{"formula": "La₃YNi₈ intermetallic", "sg": "Cm", "case": "neutral vacant La site (next to 1 La, 12 Ni and 3 Y), supercell of 36 atoms", "xc": "DFT (LDA)", "electronic density of states near the Fermi level (within about 0.4 eV) [states/eV per atom]": 0.726}
{"formula": "ZrVNi₄Ga₂ intermetallic", "sg": "P4/mmm", "xc": "AM05", "remark": "doubtful: it includes the strain energy of another functional's geometry", "excess enthalpy over a mechanical mixture of Fm3̄m VNi₂Ga and Fm3̄m ZrNi₂Ga [meV per atom]": 0.384}
{"formula": "MgRh2Si", "sg": "Cmcm", "case": "(001) surface, 10.5 Å film", "xc": "r2SCAN+rVV10", "remark": "doubtful: it includes the strain energy of another functional's geometry", "surface energy per unit area [J m⁻²]": 2.27}
{"formula": "AgCuZn₂ intermetallic", "sg": "I4̄m2", "xc": "DFT-r2SCAN", "electronic density of states near the Fermi level (within about 0.4 eV) [states/eV per atom]": 0.206}
{"formula": "CaP2N4", "sg": "Cc", "case": "Mo substituting for P (site 2 of 2), 1 in 8", "xc": "DFT-HSE06", "remark": "doubtful: two programs disagree under PBEsol", "largest atomic spin magnetic moment [μB]": 0.484}
{"formula": "MgTi3N", "sg": "R-3m", "case": "Hf substituting for Ti, 1 in 21", "xc": "DFT-HSE06", "electronic density of states near the Fermi level (within about 0.4 eV) [states/eV per atom]": 0.492}
{"formula": "Mn₂CoAl intermetallic", "sg": "F4̄3m", "case": "Sb on the Al site, 1/8 substitution", "xc": "AM05", "remark": "doubtful: the moment doesn't fit the electron count, so bands are partly filled on this k-mesh", "net spin magnetization integrated over the cell [μB]": 55.85, "largest atomic spin magnetic moment [μB]": 3.173}
{"formula": "Mg₅La₂Y intermetallic", "sg": "I4/mmm", "case": "(110) surface, 5.2 Å thick film", "xc": "PET-MAD-S 1.6 (machine-learned potential)", "surface energy per unit area [J m⁻²]": 0.81}
{"formula": "CaMg2Rh", "sg": "Pnma", "xc": "optPBE-vdW", "electronic density of states near the Fermi level (within about 0.4 eV) [states/eV per atom]": 0.504}
{"formula": "AuCuAl intermetallic", "sg": "Ama2", "case": "neutral vacant Cu site, supercell of 36 atoms", "xc": "r2SCAN+D4", "electronic density of states near the Fermi level (within about 0.4 eV) [states/eV per atom]": 0.250}
{"formula": "rock-salt HfN", "sg": "Fm-3m", "case": "Cu substituting for Hf, 1 in 27", "xc": "r2SCAN+SOC", "remark": "doubtful: it includes the strain energy of another functional's geometry", "substitution energy [eV]": 3.34}
{"formula": "WMn2Si", "sg": "P4/mmm", "case": "neutral Si vacancy, 32-atom cell", "xc": "DFT-r2SCAN", "average outward breathing displacement of the defect's nearest neighbours [angstrom]": -0.015, "maximum host-atom displacement [angstrom]": 0.036}
{"formula": "yttrium cobalt antimonide (YCoSb₂)", "sg": "P4/nmm", "case": "(101) surface, 7.8 Å thick film", "xc": "v2-sregTM", "E_vac − EF [eV]": 4.45}
{"formula": "Co8Sn", "sg": "I4/mmm", "case": "(100) surface, 11.3 Å film", "xc": "r2SCAN+rVV10", "net spin moment [Bohr magnetons per atom]": 1.64}
{"formula": "RuCu₅ intermetallic", "sg": "C2/m", "xc": "optB88-vdW", "electronic density of states near the Fermi level (within about 0.2 eV) [states/eV per atom]": 0.457}
{"formula": "thortveitite-type In₂Ge₂O₇", "sg": "C2/m", "xc": "DFT-r2SCAN", "unit-cell parameter a [angstrom]": 6.700, "unit-cell parameter b [angstrom]": 8.825, "unit cell dimension c [angstrom]": 4.944, "experiment": "a = 6.647, b = 8.773, c = 4.918 Å (300 K, X-ray diffraction, on the paper's own axes)"}
{"formula": "Ti₄PdAu intermetallic", "sg": "P4/mmm", "xc": "PET-OMat-S (machine-learned potential)", "atomic volume [Å³/atom]": 16.7}
{"formula": "molybdenum rhenium selenide (Mo₃ReSe₈)", "sg": "Imm2", "case": "P on the Se site (site 4 of 4), 1/16 substitution", "xc": "mBEEF", "electronic density of states near the Fermi level (within about 0.4 eV) [states/eV per atom]": 0.192}
{"formula": "Zr3Pd2Zn", "sg": "P4mm", "case": "neutral Pd vacancy (13-fold site), 24-atom cell", "xc": "DFT-PBEsol", "electronic density of states near the Fermi level (within about 0.4 eV) [states/eV per atom]": 0.808}
{"formula": "MoPt₃ intermetallic", "sg": "Pmmm", "case": "(110) surface, 9.0 Å thick film", "xc": "EAM (force field)", "surface energy per unit area [J m⁻²]": 2.07}
{"formula": "HfSn₂SiO₈", "sg": "I4̄m2", "case": "neutral vacant Hf site, pure-element reservoirs, 48-atom supercell", "xc": "DFT-PBEsol", "energy of formation [eV]": 17.11}
{"formula": "Sc₄Pd₂NiZn intermetallic", "sg": "R3̄m", "case": "Cd on the Zn site, 1/4 substitution", "xc": "MS-B86bl", "remark": "doubtful: it includes the strain energy of another functional's geometry", "substitution energy [eV]": 0.27}
{"formula": "Li2MgMnF6", "sg": "R3", "case": "neutral Mn-on-Mg antisite, 40-atom cell", "xc": "DD-RSH-CAM", "calculated maximum gap around the Fermi energy [eV]": 10.21, "calculated gap between the highest occupied and lowest unoccupied levels [eV]": 10.21, "net spin magnetization integrated over the cell [μB]": 25, "largest atomic spin magnetic moment [μB]": 4.525}
{"formula": "trirutile-type NiSb₂O₆", "case": "(100) surface, 7.0 Å thick film", "xc": "HISS", "calculated energy gap [eV]": 3.56, "experiment": "NiSb2O6 (tetragonal trirutile, P42/mnm): band gap 3.2 eV (powder, nanostructure, UV-vis absorption)"}
{"formula": "Sc3In2AlN6", "sg": "P2/m", "xc": "MACE-MPA-0 (machine-learned potential)", "K0 [GPa]": 193}
{"formula": "Ca₃MgIn₁₂ intermetallic", "sg": "P4/mmm", "xc": "r2SCAN-L", "remark": "doubtful", "electronic density of states near the Fermi level (within about 0.4 eV) [states/eV per atom]": 0.483}
{"formula": "zinc-blende InP", "sg": "F-43m", "case": "Li substituting for In, 1 in 16", "xc": "DFT-r2SCAN", "unit-cell parameter a [angstrom]": 5.881, "mean dopant–neighbour distance over the 4 closest atoms [angstrom]": 2.450, "change in cell volume per atom [%]": -1.145}
{"formula": "SnGeSi₁₀", "sg": "Pmm2", "case": "Bi on the Sn site, 1/4 substitution", "xc": "DFT-HSE06", "calculated maximum gap around the Fermi energy [eV]": 0.703, "calculated gap between the highest occupied and lowest unoccupied levels [eV]": 0.000}
{"formula": "LaCu₃Ga₄ intermetallic", "sg": "P4/mmm", "xc": "r2SCAN-L", "electronic density of states near the Fermi level (within about 0.4 eV) [states/eV per atom]": 0.451}
{"formula": "Ba₃RhC₃N₃", "sg": "P6₃/m", "case": "(0001) surface, 11.5 Å thick film", "xc": "r2SCAN+SOC", "remark": "doubtful: it includes the strain energy of another functional's geometry", "surface energy per unit area [J m⁻²]": 0.58}
{"formula": "Sc4As2PSe", "sg": "P2/m", "xc": "DFT-r2SCAN", "calculated energy gap [eV]": 0.00}
{"formula": "Ca4TiN4", "sg": "P-1", "case": "Bi substituting for Ti, 1 in 4", "xc": "DFT-HSE06", "calculated maximum gap around the Fermi energy [eV]": 1.180, "calculated gap between the highest occupied and lowest unoccupied levels [eV]": 1.180, "net spin magnetization integrated over the cell [μB]": 1, "largest atomic spin magnetic moment [μB]": 0.398}